DFT results

With MACE-MPA-0 (machine-learned potential), we obtain for PtRuGeSi (P4mm) (remark: without LO-TO splitting) a highest phonon wavenumber at q = 0 (without LO–TO splitting) of 299 1/cm.
Calculations on beta-Sn$_3$N$_4$ with PET-OMAD-S (machine-learned potential) (remark: without LO-TO splitting) yield a highest phonon wavenumber at q = 0 (without LO–TO splitting) of 755 1/cm.
With PET-MAD-S 1.6 (machine-learned potential), we obtain for delta′-LiAl3 (Pm-3m) (remark: without LO-TO splitting) a highest phonon wavenumber at q = 0 (without LO–TO splitting) of 395 1/cm.
Calculations on Cu$_2$CN$_2$ (I4/mmm) ((100) plane strained biaxially by -0.75%) with DFT (PBEsol) (remark: without LO-TO splitting) yield a highest phonon wavenumber at q = 0 (without LO–TO splitting) of 1980 1/cm.
Calculations on In$_2$SeS (R3m) with SevenNet-0+D3(BJ) (machine-learned potential) (remark: without LO-TO splitting) yield a highest phonon wavenumber at q = 0 (without LO–TO splitting) of 270 1/cm.
With DFT (PBE), we obtain for Pb4SSeTe2 (P2/m) (remark: without LO-TO splitting) a highest phonon wavenumber at q = 0 (without LO–TO splitting) of 148 1/cm.
Calculations on an isolated sheet of NbSe$_2$ (ΔL/L$_0$ = +1.5% along the in-plane direction orthogonal to a shortest lattice vector, other dimensions clamped) with optB88-vdW (remark: without LO-TO splitting) yield a highest phonon wavenumber at q = 0 (without LO–TO splitting) of 279 1/cm.
Calculations on TiZrC$_2$ (R-3m) with PET-OMAD-S (machine-learned potential) (remark: without LO-TO splitting) yield a highest phonon wavenumber at q = 0 (without LO–TO splitting) of 691 1/cm.
Calculations on GeSSe (P3m1) with optB88-vdW (remark: without LO-TO splitting) yield a highest phonon wavenumber at q = 0 (without LO–TO splitting) of 331 1/cm.
With DFT (PBE), we obtain for CaSrZr2O6 (Pmm2) (remark: without LO-TO splitting) a highest phonon wavenumber at q = 0 (without LO–TO splitting) of 738 1/cm.
Calculations on ε-InSe (P-6m2) (+3% biaxial strain in the (0001) plane) with PBE+D3(BJ) (remark: without LO-TO splitting) yield a highest phonon wavenumber at q = 0 (without LO–TO splitting) of 213 1/cm. In the lab, unstrained InSe (P-6m2) shows a highest zone-centre phonon of 226 cm⁻¹ (Raman scattering).
With DFT (PBE), we obtain for an isolated sheet of MoS$_2$ (both in-plane lattice constants changed by +1%) (remark: without LO-TO splitting) a highest phonon wavenumber at q = 0 (without LO–TO splitting) of 453 1/cm.
With PW91, we obtain for a sheet of GeSe (-2% biaxial strain in its plane) (remark: without LO-TO splitting) a highest phonon wavenumber at q = 0 (without LO–TO splitting) of 221 1/cm.
Calculations on CdNb (Pmma) with SevenNet-l3i5 (machine-learned potential) (remark: without LO-TO splitting) yield a highest phonon wavenumber at q = 0 (without LO–TO splitting) of 158 1/cm.
Calculations on Pb5S2Te3 (I4/mmm) with PET-MAD-S 1.6 (machine-learned potential) (remark: without LO-TO splitting) yield a highest phonon wavenumber at q = 0 (without LO–TO splitting) of 195 1/cm.
With PET-MAD-S 1.6+D3(BJ) (machine-learned potential), we obtain for CdHgI4 (C2/m) (remark: without LO-TO splitting) a highest phonon wavenumber at q = 0 (without LO–TO splitting) of 130 1/cm.